A7 Sb, (10-10) biaxial strain, ε = +1.5% by HSE12s → volume per atom 31.7 Å^3/atom [experimental value: unstrained Sb (R-3m): volume = 29.99 Å³/atom (78 K, diffraction)]
rutile NbO₂ in P4₂/mnm by MACE-MPA-0 (machine-learned potential) → volume per atom 12.2 Å^3/atom [experimental value: NbO2 (I41/a): volume = 11.69 Å³/atom (diffraction)]
monoclinic GeSi₃TaTi in C2 by r2SCAN+D3(BJ) → volume per atom 14.4 Å^3/atom
VRh in Cmmm by WC → volume per atom 13.3 Å^3/atom [experimental value: VRh (P4/mmm): volume = 13.58 Å³/atom (diffraction)]
tetragonal HKRb₂Te in P4/mmm, +1% uniaxial deformation along [100] by DFT-r2SCAN → volume per atom 34.0 Å^3/atom
cubic O₂Th, -2.25% uniaxial deformation along [111] by DFT-PBEsol → volume per atom 14.2 Å^3/atom [experimental value: unstrained O2Th (Fm-3m): volume = 14.63 Å³/atom (diffraction)]
rhombohedral AlInN₂ in R-3m, external pressure of 5 GPa by DFT-r2SCAN → volume per atom 10.2 Å^3/atom
cubic Nb₃Ni in Pm-3n by DFT-r2SCAN → volume per atom 16.3 Å^3/atom